First-principles data

AsCrO4 (Pnma); r2SCAN+U; enthalpy of formation: -1.82 eV per atom [expt.: AsCrO4 (phase not stated): formation enthalpy -1062.1 kJ/mol (298.15 K)]
Be3N2 (Ia-3); DFT (r2SCAN); mean atomic volume: 6.7 A^3/atom [expt.: volume 6.75 Å³/atom (diffraction)]
Ba3Fe3La2O12 (P1); r2SCAN+U (remark: the magnetic order is undecided); maximum local magnetic moment: 3.86 Bohr magnetons; μ_0M_s: 0.24 T; lowest energy among non-FM spin configurations, referenced to FM: -4 meV per magnetic atom
Th(AsO4)Cl (C2/m); DFT (r2SCAN); enthalpy of formation: -2.54 eV per atom
O2S (Aea2); r2SCAN+rVV10; computed VBM–CBM gap: 2.81 eV
CsLaTe3Zn (Cmcm); DFT (r2SCAN); mass density: 5.01 g/cm3; formation energy with respect to competing phases: -5 meV/atom; cohesive energy (E_coh): 3.52 eV per atom [expt.: density 5.248 g/cm³ (orthorhombic, 153 K, calculated from X-ray cell)]
Si4U2W3 (P21/c); DFT (PBE); mean atomic volume: 16.7 A^3/atom
F6MgPd (R-3); hybrid DFT (HSE06); computed direct gap E_g^dir: 4.27 eV